Computed values

## Ag<sub>3</sub>Cu<sub>3</sub>Sn<sub>2</sub> (Pmm2), -1.5% biaxial strain in the (100) plane
PBEsol results
volume: 16.1 Å³ per atom

## Al<sub>2</sub>CeO<sub>6</sub>Pb (R32)
SevenNet-l3i5 (machine-learned potential) results
volume: 11.1 Å³ per atom

## HfS<sub>4</sub>W (I-4)
PBE results
volume: 26.5 Å³ per atom

## Al<sub>2</sub>BBi<sub>4</sub>Ga (P3m1)
PBE results
volume: 30.2 Å³ per atom

## Sr2HfTiO6 (I4/m), +0.8% biaxial strain in the (110) plane
PET-MAD-S 1.6 (machine-learned potential) results
volume: 12.9 Å³ per atom

## GeSi<sub>4</sub>Sn (Imm2)
PBEsol results
volume: 22.6 Å³ per atom

## hafnium iodide (HfI<sub>4</sub>) (P2/c)
PBE+D3(BJ) results
volume: 39.8 Å³ per atom
observed: HfI4 (C2/c): volume = 40.23 Å³/atom (diffraction)

## NbP<sub>2</sub>Ta (Imm2), +0.5% biaxial strain in the (010) plane
LDA results
volume: 15.4 Å³ per atom

## HfO<sub>6</sub>Pb<sub>2</sub>Ta (P4/mmm)
LDA results
volume: 13.3 Å³ per atom

## B2 AlSc (Pm-3m), +1.2% biaxial strain in the (001) plane
PBEsol results
volume: 18.8 Å³ per atom

## Hg<sub>2</sub>SeTe (P-4m2)
Stillinger-Weber (force field) results
volume: 30.8 Å³ per atom

## C<sub>5</sub>TiW<sub>3</sub>Zr (R3m), -1.2% biaxial strain in the (0001) plane
PBEsol results
volume: 10.5 Å³ per atom